Computed values

## IrZn$_2$ (Cmcm)
r²SCAN results
reflectance at 450 nm: 47 %
reflectance at 550 nm: 53 %
reflectance at 633 nm: 56 %
reflectance at 650 nm: 56 %

## RaZr(AsO$_4$)$_2$ (C2/m)
r²SCAN results
average Ra Bader charge: 1.75 e
average Zr Bader charge: 2.78 e
average As Bader charge: 2.86 e
average O Bader charge: -1.28 e

## CrTiF5 (C2/m)
r2SCAN+U results
E$_{form}$: -3.25 eV atom⁻¹

## potassium metatitanate (Cmcm)
GW (G₀W₀@r2SCAN) results
calculated direct gap E$_g$^dir: 6.17 eV
VBM quasiparticle weight Z: 0.76
quasi-particle pole strength at the conduction band bottom: 0.77

## Sc2In3 (Fdd2)
r²SCAN results
imaginary dielectric function ε$_2$ (interband only) at 0.5 eV: 69
imaginary dielectric function ε$_2$ (interband only) at 0.75 eV: 48
imaginary dielectric function ε$_2$ (interband only) at 1 eV: 40
imaginary dielectric function ε$_2$ (interband only) at 1.25 eV: 30
imaginary dielectric function ε$_2$ (interband only) at 1.5 eV: 26
imaginary dielectric function ε$_2$ (interband only) at 2 eV: 17

## cubic lutetium pyrogermanate
r²SCAN results
energy separation between the two highest valence bands: 0.00 eV

## Y5In4 (P63/mcm)
r²SCAN results
N_4d(E$_F$) of Y in states/(eV·Y atom): 0.77
N_5s(E$_F$) of In in states/(eV·In atom): 0.016
N_5p(E$_F$) of In in states/(eV·In atom): 0.27

## Y$_3$InP (Pnma)
r2SCAN+rVV10 results
bulk elastic modulus: 64 GPa

## strontium zinc oxysulfide (Pnma)
r²SCAN results
shortest Zn–O bond length: 1.92 Å
shortest Sr–O bond length: 2.41 Å
shortest Zn–S bond length: 2.41 Å

## Ba$_2$ScNpO$_6$ (Fm-3m)
r²SCAN results
ρ$_{calc}$: 7.09 g/cc

## Ti$_5$Sn$_2$C$_3$ (R-3m), Sn-119 Moessbauer spectrometry
r²SCAN results
Sn isomer shift δ (vs. CaSnO$_3$ or SnO$_2$): 2.04 mm/s
tin quadrupole splitting Δ: 2.43 mm/s
principal component of the electric field gradient at the tin site: -29.3 ×10²¹ V/m²
EFG asymmetry (Sn): 0.00

## LaNi$_4$B (P6/mmm)
r²SCAN results
atomic volume: 12.9 Å³/atom
observed: volume = 13.90 Å³/atom (diffraction)

## MgIn5Ga2 (I4/mmm)
r²SCAN results
occupation n_4p per Ga atom: 1.7
barycentre of the filled part of the Ga 4p band referenced to the Fermi energy: -3.53 eV

## NbVRu$_2$Sb$_2$ (Pm)
r2SCAN shifted to the HSE06 gap results
long-wavelength refractive index: 4.41
electronic dielectric constant: 19.5
RI at 589 nm: 7.32
zero-frequency electronic birefringence Δn(0): 0.017
birefringence at 589 nm: 0.239
photon energy at which the direct absorption coefficient reaches 1 μm⁻¹: 1.74 eV

## Ba$_3$MgZn$_3$ (Cmcm)
r²SCAN results
average Ba Bader charge: 1.00 e
average Mg Bader charge: 0.78 e
average Zn Bader charge: -1.26 e

## AgAlSnTe$_4$ (I-4)
r2SCAN+rVV10 results
ab-plane hole mass: 0.48 m0
hole effective mass along [001]: 0.59 m0

## ScMn5Al7 (Imm2)
r²SCAN results
largest sphere-integrated spin magnetic moment: 3.35 μB

## CoPt$_3$ (Pmmm)
r2SCAN + spin-orbit coupling results
magnetocrystalline anisotropy K: 2.79 MJ/m³
magnetocrystalline anisotropy energy: 1.0 meV per magnetic atom
magnetocrystalline anisotropy field μ₀H_A: 11 T
magnetic hardness parameter: 2.96
theoretical maximum energy product: 79 kJ/m³
spin magnetisation: 0.63 T
observed: Co0.25Pt0.75 (alloy, disordered fcc, Fm-3m): magnetic anisotropy constant = 0.25 MJ/m³ (perpendicular anisotropy energy, (111)-textured 200 Å-class film grown at 200 °C on Pt underlayer); CoPt3 (Pm-3m): saturation magnetisation = 0.377 T

## Ge(SH)$_2$S (Imm2)
r2SCAN+rVV10 results
electron effective mass m*: 0.42 m0

## CrNpCl6 (C2/m)
HSE results
highest Np on-site moment magnitude within atom-centered spheres: 3.64 μB
highest Cr on-site moment magnitude within atom-centered spheres: 2.82 μB

## RbLiPuS$_3$ (Cmcm)
r2SCAN+rVV10 results
E$_{form}$: -1.72 eV atom⁻¹

## MgZr$_6$Rh$_5$ (Immm)
r²SCAN results
principal component of the electric field gradient at the magnesium site: -0.79 ×10²¹ V/m²
EFG asymmetry (Mg): 0.43
modulus of the magnesium nuclear quadrupole coupling e²Qq/h: 3.80 MHz
highest nuclear quadrupole resonance frequency of magnesium: 1.10 MHz

## SrRh$_2$Sb (R-3m)
r²SCAN results
principal component of the electric field gradient at the antimony site: 12.4 ×10²¹ V/m²
EFG asymmetry (Sb): 0.00
modulus of the antimony nuclear quadrupole coupling e²Qq/h: 163 MHz
highest nuclear quadrupole resonance frequency of antimony: 48.9 MHz

## scandium disilicide (Cmcm)
r²SCAN results
calculated band-gap energy: 0.00 eV

## CaBi$_2$O$_5$ (P2$_1$/c)
r2SCAN shifted to the HSE06 gap results
long-wavelength refractive index: 2.09
electronic dielectric constant: 4.36
RI at 589 nm: 2.48
zero-frequency electronic birefringence Δn(0): 0.244
birefringence at 589 nm: 0.875
photon energy at which the direct absorption coefficient reaches 1 μm⁻¹: 2.16 eV

## HgOsCl6 (C2/c)
r2SCAN+rVV10 shifted to the HSE06 gap results
calculated absorption onset relative to the band gap: 0.04 eV
photon energy at which the direct absorption coefficient reaches 10 μm⁻¹: 2.52 eV
α$_{dir}$(589 nm): 0.92 per μm
limiting efficiency of a 0.5-micrometre-thick solar cell based on the direct absorption spectrum: 18.4 %

## CaRhPtSi$_2$ (I-4m2)
r²SCAN results
N_3d(E$_F$) of Ca in states/(eV·Ca atom): 0.30
N_4d(E$_F$) of Rh in states/(eV·Rh atom): 0.68
N_5d(E$_F$) of Pt in states/(eV·Pt atom): 0.39
N_3p(E$_F$) of Si in states/(eV·Si atom): 0.36

## TaMnAl (Imma)
r²SCAN results
E$_{form}$: -0.31 eV atom⁻¹

## K$_2$NaNbO$_4$ (I-4)
HSE results
calculated band-gap energy: 5.68 eV

## Tc$_3$P (I-42m)
r²SCAN results
density of states at the Fermi level: 0.64 per eV per atom

## Fe$_2$AuAl (I4/mmm)
r²SCAN results
occupation n_3d per Fe atom: 6.7
barycentre of the filled part of the Fe 3d band referenced to the Fermi energy: -2.67 eV
occupation n_5d per Au atom: 9.6
barycentre of the filled part of the Au 5d band referenced to the Fermi energy: -5.91 eV
occupation n_3p per Al atom: 2.6
barycentre of the filled part of the Al 3p band referenced to the Fermi energy: -4.14 eV

## CaV$_2$O$_4$ (P1)
r2SCAN+U results
E$_{form}$: -2.73 eV atom⁻¹